Computed values

CuNi4O8 (R-3m), pH: 7; a Pourbaix diagram (r²SCAN+U, with tabulated energies of ions and oxides); Gibbs free energy relative to the stable Pourbaix phases at 1.23 V and pH 7: 0.11 eV per atom; proportion of atoms other than O and H forming aqueous or gaseous species at 1.23 V and pH 7: 80 %; volume ratio of oxygen-containing solid products to the parent phase at pH 7 and 1.23 V: 0.2
ScTi3H6 (R-3m); DFT (PBE); density: 3.63 g/cm3; energy above the convex hull of competing phases: 30 meV/atom; cohesion energy: 3.83 eV per atom; Fermi-level density of states: 0.57 per eV per atom
InCl (P4/nmm); r²SCAN+rVV10; exfoliation energy: 22.7 meV Å⁻²
Tl2HgTe4 (I-4); r²SCAN+rVV10; bulk modulus: 27 GPa